Computed values

## SiC in P-6m2
GFN1-xTB (tight binding) results
density of states within about 0.2 eV of the Fermi level: 0.404 states/eV per atom
mean Fermi velocity: 5.701 10⁵ m/s
energy relative to the R3m structure: 1360 meV/atom

## CuO4Rh2 in No. 227, P = 3 GPa
PBEsol results
computed band gap: 0.00 eV

## Cd5HgS5Se in No. 156
Stillinger-Weber (force field) results
volume: 25.3 Å³/atom

## AlB5P6 in No. 38
r²SCAN+rVV10 results
remark: doubtful: it includes the strain energy of another functional's geometry
energy of formation: 0.06 eV/atom

## BrCdSbSn in No. 59
SevenNet-l3i5 (machine-learned potential) results
energy of formation: -0.27 eV/atom

## SnSiGe2 in P-4m2, +3.6% uniaxial strain along [001], other dimensions held
WC results
energy relative to the unstrained cell: 8.701 meV/atom
uniaxial stress, positive in tension: 3.086 GPa

## Co2Fe3MnNi2 in No. 69, (001) in-plane biaxial strain of +1%
PBE results
net moment: 2.05 μB/atom

## Cl4MgZn in No. 12, (100) in-plane biaxial strain of -1.6%
MACE-MPA-0+D3(BJ) (machine-learned potential) results
remark: without LO-TO splitting
top optical phonon: 321 cm-1

## GaP in R-3m, +1.5% biaxial strain in the (0001) plane, other dimensions held
PBEsol results
remark: without LO-TO splitting
top optical phonon: 449 cm-1
experiment: unstrained GaP (F-43m): highest zone-centre phonon = 366 cm⁻¹ (300 K, infrared reflectivity)

## Ba2HfSe6Zr in No. 164
PET-MAD-S 1.6 (machine-learned potential) results
volume: 28.7 Å³/atom

## MnSi in No. 198, fixed RhSi cell
MACE-MPA-0 (machine-learned potential) results
lowest optical phonon at the zone centre (negative if imaginary): 167.9 cm⁻¹

## HfO6Sr2Zr in No. 51
MACE-MPA-0 (machine-learned potential) results
highest zone-centre vibration of the computed cell: 762.9 cm⁻¹
energy relative to the C2/m order: 0.544 meV/atom